Q: What does BEEF-vdW give for hexagonal Zr3Ru3Si2Ge (space group P-62c, no. 190)?
A: The D(E) averaged from about 0.4 eV below to about 0.4 eV above EF is 0.513 states/eV per atom.

Task: estimate the rVV10 result for triclinic C27H22N2O (space group P-1, no. 2) (pressurized to 1 GPa).
Answer: longest C bond length in the first coordination shell 1.529 Å and ΔV/V -5.556 %

Task: estimate the rMS-RPBEl result for tetragonal Pt4FeZn3 (space group I4/mmm, no. 139).
Answer: D(E) averaged from about 0.2 eV below to about 0.2 eV above EF 0.264 states/eV per atom, spin polarisation near the Fermi level -18.53 % and largest local spin magnetic moment μ_spin 3.324 Bohr magnetons

Task: estimate the HLE17 result for trigonal Ti3S3Se2Te (space group P3m1, no. 156) (remark: doubtful: the gap is so narrow that the bands may be crossed or inverted).
Answer: theoretical minimum direct energy gap 0.380 eV

Q: What does MACE-MPA-0 (machine-learned potential) give for tetragonal TaRu (+0.5% (100) biaxial strain)?
A: The volume per atom is 16 Å³/atom.
As measured, unstrained TaRu (P4/mmm) has a volume of 15.37 Å³/atom (diffraction).

Q: What does r2SCAN give for cubic SbAuF6 (space group Fm-3m, no. 225)?
A: The CBM effective mass is 0.49 mₑ.

Task: estimate the r2SCAN result for Sn2AsTeSe3 (space group C2).
Answer: density 5.577 g cm⁻³, ⟨dNN⟩ 2.715 Å, unit cell dimension a 13.80 Å, b lattice parameter 8.256 Å, c-axis length 9.730 Å and cell angle beta (conventional cell) 133.3 degrees

Task: estimate the HSE06+D3 result for hexagonal RuN3O3Br (space group P6_3mc, no. 186).
Answer: theoretical minimum direct energy gap 2.184 eV

Task: estimate the SevenNet-l3i5 (machine-learned potential) result for orthorhombic Fe5PdPt6 (space group Immm, no. 71).
Answer: lowest optical phonon frequency at Γ (imaginary shown as negative) 43.33 1/cm

Q: What does PBEsol give for monoclinic Ge2Sn3C3 (space group Pm, no. 6) ([100] axis strained by +1.5%, remaining dimensions unchanged)?
A: The D(E) averaged from about 0.2 eV below to about 0.2 eV above EF is 0.090 states/eV per atom, the E_strained − E_unstrained is 1.738 meV atom⁻¹ and the uniaxial stress (+ tensile, − compressive) is 2.292 GPa.

Task: estimate the r2SCAN result for InGa5P2Sb4 (space group P3m1) (at 1 GPa).
Answer: c-axis length 20.89 Å, shortest In–neighbor distance in the first coordination shell 2.719 Å and longest In bond length in the first coordination shell 2.789 Å

Q: What does PBEsol give for trigonal Ga3Al3N4Sb2 (space group P3m1, no. 156)?
A: The volume per atom is 16 Å³/atom.